DFT results

Q: What does PBE0 give for TbB2 (space group P6/mmm)?
A: The volume is 12.2 Å³ per atom.
In the lab, it shows a volume of 12.20 Å³/atom (diffraction).

Task: estimate the DFT-LDA result for cubic NiCr<sub>2</sub>O<sub>4</sub> (nickel chromite) (space group Fd-3m, #227).
Answer: volume 9.4 Å³ per atom
Measurements on NiCr2O4 (Fd-3m) find a volume of 10.24 Å³/atom (302 K, diffraction).